Simulation summary

zinc-blende CdS (F$\bar{4}$3m, No. 216) | r2SCAN | cell volume per atom: 25 A^3/atom; vs experiment: volume 24.81 Å³/atom (diffraction)
VCrB$_2$ (Amm2, No. 38), external pressure of 5 GPa | optB86b-vdW | cell volume per atom: 8 A^3/atom
CaHN (Pnma, No. 62) | LDA | cell volume per atom: 11 A^3/atom
ordered Cs$_{0.5}$Na$_{0.5}$InSi (P4mm, No. 99) | optB86b-vdW | cell volume per atom: 30 A^3/atom
CsAuHgTe$_2$ (Cmme, No. 67) | optB88-vdW | cell volume per atom: 38 A^3/atom
Na$_3$TaSe$_4$ (I$\bar{4}$2m, No. 121) | vdW-DF-cx | cell volume per atom: 32 A^3/atom
Be$_3$CdZn$_3$Se$_7$ (R3m, No. 160) | PBEsol | cell volume per atom: 21 A^3/atom
TiVI$_6$ (P$\bar{3}$1m, No. 162) | r²SCAN+D3(BJ) (remark: not the ground state) | cell volume per atom: 36 A^3/atom
Rb3TeF (Pm-3m), +1% biaxial strain in the (001) plane | r2SCAN | cell volume per atom: 34 A^3/atom
Sr$_2$Zn$_2$Al (Immm, No. 71) | PET-MAD-S 1.6 (machine-learned potential) | cell volume per atom: 26 A^3/atom
ordered BaMgAl$_{0.5}$Ga$_{2.5}$ (C222, No. 21) | PBEsol (remark: doubtful: it relaxed to a cell whose proportions differ from the given one's by over 8%) | cell volume per atom: 23 A^3/atom
CdSnBi$_2$ (I$\bar{4}$2d, No. 122) | HSE06 | cell volume per atom: 38 A^3/atom